First-principles data

tantalum arsenide (TaAs) in Pnma, no. 62; GGA-PBEsol; V/N 17.3 A^3/atom
LiTlBr2Cl2 in P21/m, no. 11, 2 + 2 superlattice; PET-OMat-S+D3(BJ) (machine-learned potential); V/N 26.1 A^3/atom
ordered Cd0.5Hg0.5Se in P-4m2, no. 115, 1 + 1 superlattice; Stillinger-Weber (force field); V/N 27.9 A^3/atom
KAgBr2 in Pmmn, no. 59, 2 + 2 superlattice; PET-OMat-S+D3(BJ) (machine-learned potential); V/N 28.9 A^3/atom
rutile tin dioxide in P42/mnm, no. 136; r²SCAN; V/N 12.1 A^3/atom; vs lab value: volume 11.97 Å³/atom (diffraction)
Mn3Co in Pmmn, no. 59; r²SCAN; V/N 10.2 A^3/atom
Zr2WAu in P4/mmm; r²SCAN; V/N 19.3 A^3/atom
Ca2ZrSiO6 in P4/mmm, 2 + 2 superlattice; SOGGA11-X; V/N 11.7 A^3/atom
NbNi in Pmma, no. 51; GGA-PBEsol; V/N 13.8 A^3/atom
La2Ni2SnSiN2 in P21/m, no. 11, 2 + 2 superlattice; HSE; V/N 16.6 A^3/atom
LaFeC2 in Cc, no. 9; r²SCAN (remark: doubtful); V/N 13.9 A^3/atom
MnVFeSi in F-43m, no. 216, 1 + 1 superlattice; GGA-PBEsol (remark: not the ground state); V/N 11.5 A^3/atom
ordered Mo0.5W0.5Ni3 in P4/mmm, no. 123, 1 + 1 superlattice; r²SCAN; V/N 11.8 A^3/atom
Sc2SeSF2 in P21/m, no. 11, 4 + 4 superlattice; r²SCAN; V/N 14.5 A^3/atom
TiGeO4 in P21, no. 4, 4 + 4 superlattice; PET-OMat-S (machine-learned potential); V/N 18.9 A^3/atom
ordered Mg0.5Zn0.5S in P3m1, no. 156, 2 + 2 superlattice; CHGNet 0.3.0 (machine-learned potential); V/N 21.6 A^3/atom
TaW2 in Fd-3m; MACE-MPA-0 (machine-learned potential); V/N 17.4 A^3/atom
BaMgO4 in C2; MACE-MPA-0 (machine-learned potential); V/N 14.2 A^3/atom
Ta2Pd5Ir5 in P2/c, no. 13, 2 + 2 superlattice; HSE; V/N 14.8 A^3/atom
ordered Mg0.5Cd0.5At2 in P2221, no. 17, 4 + 4 superlattice; r²SCAN; V/N 46.3 A^3/atom
Mg4NiPdAl2 in P-6m2, 1 + 1 superlattice; GGA-PBEsol; V/N 17.2 A^3/atom
IrGaSi in P2/c, no. 13, 2 + 2 superlattice; PET-OMAD-S (machine-learned potential); V/N 15.2 A^3/atom
HfVNi2Ge2 in Pmm2, no. 25, 2 + 2 superlattice; r²SCAN; V/N 14.3 A^3/atom
PdPtIn3Ga in Cmme, no. 67, 1 + 1 superlattice; r²SCAN; V/N 20.9 A^3/atom